DFT results

Cu4In3GaO8 [P-3m1] | MACE-MPA-0 (machine-learned potential) | atomic volume: 13.6 Å^3/atom
HfCoGe2Si2 [C2], under an applied pressure of 5 GPa | DFT-PBEsol | atomic volume: 14.3 Å^3/atom
Co3Cu3Sn2 [R-3m] | PET-OMat-S (machine-learned potential) | atomic volume: 13.7 Å^3/atom
anhydrous beryllium sulfate [I-4], [110] axis strained uniaxially by -2% | MACE-MPA-0 (machine-learned potential) | atomic volume: 12.2 Å^3/atom [measured: unstrained BeSO4 (I-4): volume = 11.59 Å³/atom (diffraction)]
ordered Cd0.25Zn0.75O [P3m1], [0001] axis strained uniaxially by +3% | PET-OMAD-S+D3(BJ) (machine-learned potential) | atomic volume: 12.6 Å^3/atom
ReSTe [R3m], under an applied pressure of 2 GPa | rev-vdW-DF2 | atomic volume: 20.3 Å^3/atom [measured: ReSTe (F-43m) at ambient pressure: volume = 21.11 Å³/atom (296 K, diffraction)]
FeOsBi2I2 [P2/m] | DFT-PBEsol | atomic volume: 23.8 Å^3/atom
wurtzite gallium monophosphide [P6_3mc] | GFN1-xTB (tight binding) | atomic volume: 22.5 Å^3/atom [measured: GaP (F-43m): volume = 20.24 Å³/atom (diffraction)]
NaCl-type yttrium monoselenide | PW91 | atomic volume: 23.9 Å^3/atom [measured: volume = 23.76 Å³/atom (diffraction)]
Li2NbOsSe6 [R3] | DFT-PBE | atomic volume: 20.9 Å^3/atom
Pt2Ni2GeSi3 [Pm] | MACE-MPA-0 (machine-learned potential) | atomic volume: 14.1 Å^3/atom
zinc(II) fluoride [Fm-3m] | DFT-PBE | atomic volume: 10.9 Å^3/atom [measured: ZnF2 (P42/mnm): volume = 11.55 Å³/atom (diffraction)]
KLiTe [P4/nmm], (001)-plane biaxial strain: +1% | DFT-PBE | atomic volume: 30.7 Å^3/atom [measured: unstrained KLiTe (P4/nmm): volume = 30.12 Å³/atom (diffraction)]
3R-MoSSe [R3m] | GFN1-xTB (tight binding) (remark: doubtful: it relaxed to a cell whose proportions differ from the given one's by over 8%) | atomic volume: 18.6 Å^3/atom
Sn3GeSi2N8 [Pm], [010] axis strained uniaxially by -1.5% | DFT-PBE | atomic volume: 13.7 Å^3/atom
BaAg2ZrTe4 [Cmm2], [100] axis strained uniaxially by +3% | SevenNet-l3i5 (machine-learned potential) | atomic volume: 36.0 Å^3/atom
TiMo3S4Se4 [Pmm2] | GFN1-xTB (tight binding) (remark: doubtful: the cell isn't fully relaxed) | atomic volume: 18.1 Å^3/atom
Ga3Al5As8 [P3m1], -2.4% biaxial strain in the (11-20) plane | DFT-r2SCAN | atomic volume: 22.1 Å^3/atom
cobalt monoaluminide [P-6m2] | DFT-PBEsol | atomic volume: 11.9 Å^3/atom
LaGa6 [Pm-3m] | rSCAN | atomic volume: 28.5 Å^3/atom
Au3Cu3Sn5Bi [P3m1] | DFT-PBEsol | atomic volume: 20.8 Å^3/atom
SiGe [Cc], -3% biaxial strain in the (010) plane | DFT-PBEsol | atomic volume: 20.6 Å^3/atom
Co2Ni2GeSi3 [Pm], (001)-plane biaxial strain: -1.5% | DFT-PBE | atomic volume: 12.1 Å^3/atom
InAl3P2As2 [Pmm2], [100] axis strained uniaxially by -0.8% | DFT-PBE | atomic volume: 23.4 Å^3/atom